Q: What does PW91 give for B1 silver bromide?
A: The calculated energy gap is 0.6 eV.
Experimentally, it has a band gap of 2.68 eV.

Task: estimate the EAM (force field) result for PtNiCu$_2$ (C2/m) (+3% biaxial strain in the (010) plane).
Answer: E$_{strain}$ 16.91 meV/atom and direction-averaged in-plane stress σ$_{ip}$ (positive for tension) 7.306 GPa

Q: What does PBE+D3(BJ) give for HgZnTe$_2$ (P3m1)?
A: The E$_{form}$ is -0.2 eV atom⁻¹.

Q: What does r2SCAN meta-GGA give for TiTaAlC (P$\bar{3}$m1) (P-3m1 order with 0% unlike pairs)?
A: The electronic DOS in a window of about ±0.4 eV centered on the Fermi energy is 0.296 states/eV per atom.

Q: What does rSCAN give for MgZn$_4$S$_3$Se$_2$ (R3m) (-0.8% biaxial strain in the (0001) plane)?
A: The calculated smallest direct gap is 2.287 eV.

Task: estimate the r2SCAN meta-GGA result for Ga$_2$AlP$_2$Sb (Cm).
Answer: calculated energy gap 1.0 eV

Q: What does rVV10 give for 12R-lead iodide?
A: The calculated energy gap is 2.0 eV.
Experimentally, PbI2 (P-3m1) has a band gap of 2.6 eV (300 K).

Task: estimate the DFT (PBE) result for a free-standing 2D crystal of In$_2$SeS.
Answer: electron affinity 3.8 eV

Q: What does r2SCAN meta-GGA give for Hf$_2$SnSiO$_8$ (I$\bar{4}$m2) (+2% biaxial strain in the (001) plane, other dimensions held)?
A: The E$_{strain}$ is 12.43 meV/atom and the direction-averaged in-plane stress σ$_{ip}$ (positive for tension) is 8.456 GPa.

Task: estimate the DFT (PBEsol) result for ZrSnSe$_2$Te$_2$ (P2/m) (remark: doubtful: it includes the strain energy of another functional's geometry).
Answer: E$_{form}$ -0.7 eV atom⁻¹

Q: What does DFT (PBE) give for potassium niobate (P4mm) (+0.75% biaxial strain in the (001) plane)?
A: The calculated energy gap is 1.6 eV.

Task: estimate the DFT (PBEsol) result for NaScNb$_2$O$_6$ (P4/mmm) (remark: doubtful: it includes the strain energy of another functional's geometry).
Answer: E$_{form}$ -2.5 eV atom⁻¹

Task: estimate the DFT (PBEsol) result for K$_2$Cu$_2$Cl$_3$Br$_3$ (Cm).
Answer: mean atomic volume 25 Å³ per atom

Task: estimate the SCAN result for SnGeSe2 (P21/m) (remark: doubtful).
Answer: electron effective mass 0.22 m₀

Task: estimate the DFT (PBE) result for Zr$_3$Si$_3$N$_8$ (R$\bar{3}$m).
Answer: volumetric mass density 5.036 g/cm^3, average distance from each atom to its closest neighbor 1.987 Å, lattice constant a 5.928 Å, c lattice constant 15.28 Å and mean bond length between the Si site and its 6 nearest neighbours 1.968 Å

Q: What does r2SCAN meta-GGA give for VFe$_2$Al (Fm$\bar{3}$m) (+2% biaxial strain in the (110) plane) (remark: doubtful: the gap is so narrow that the bands may be crossed or inverted)?
A: The calculated smallest direct gap is 0.390 eV.

Task: estimate the DFT (PBE) result for Hf$_3$TiS$_8$ (Pmm2).
Answer: aggregate shear-wave velocity V$_S$ 1.514 km s⁻¹ and Θ$_D$ (elastic) 167.4 K

Task: estimate the MACE-MPA-0 (machine-learned potential) result for NaCa$_2$V$_3$O$_{10}$ (P4/mmm).
Answer: lowest Γ-point phonon frequency excluding acoustic modes (imaginary reported as negative) -215.0 cm^-1

Task: estimate the DFT (PBEsol) result for Y$_2$Sc$_3$InN$_6$ (P3m1).
Answer: directionally averaged hole effective mass (harmonic mean) 0.406 m₀

Q: What does DFT (PBE) give for B2 TiPd?
A: The electronic DOS in a window of about ±0.2 eV centered on the Fermi energy is 1.562 states/eV per atom and the mean Fermi velocity ⟨v$_F$⟩ is 3.550 10⁵ m/s.

Q: What does mBJ give for monoclinic HfO2 (P21/c)?
A: The calculated smallest direct gap is 5.713 eV.
Measurements on HfO2 (P21/c) find a smallest direct gap of 5.61 eV (monoclinic, powder, 300 K, diffuse reflectance).

Q: What does PET-OMAD-S (machine-learned potential) give for YSc$_2$AlN$_4$ (Cm)?
A: The lowest Γ-point phonon frequency excluding acoustic modes (imaginary reported as negative) is 180.3 cm^-1.

Task: estimate the DFT (PBE) result for CuCrS2 (R-3m) (-3% uniaxial strain along [0001]).
Answer: magnetic moment per atom 0.0 μB per atom

Task: estimate the DFT (PBE) result for Ba$_3$TaTi$_2$O$_9$ (P4/mmm) (+2% biaxial strain in the (001) plane).
Answer: electronic DOS in a window of about ±0.4 eV centered on the Fermi energy 0.198 states/eV per atom